As measured, TlBr (Pm-3m) has a C44 of 7.56 GPa (cubic, single crystal, 293 K). When B2 TlBr is calculated with LDA, the elastic constant C33 is 50.4 GPa, the elastic constant C44 is 13.5 GPa and the elastic constant C66 is 13.5 GPa.
Experimentally, Li3N (P6/mmm) has a band gap of 2.18 eV (hexagonal alpha-Li3N, single crystal, optical measurement). When Li3N (P6/mmm) (on the r2SCAN structure) is calculated with an optimally tuned hybrid, the calculated band gap is 2.3 eV.
In the lab, NaMgF3 (Pnma) shows a = 5.489, b = 7.669, c = 5.362 Å (300 K, diffraction, on the paper's own axes). We ran revPBE on NaMgF3 (Pnma) and found that its lattice constant a is 5.654 Å, its lattice constant b is 7.903 Å and its lattice constant c is 5.523 Å.
When As₂O₅ (P2₁2₁2₁) is calculated with r²SCAN+D4, the calculated band gap is 2.6 eV.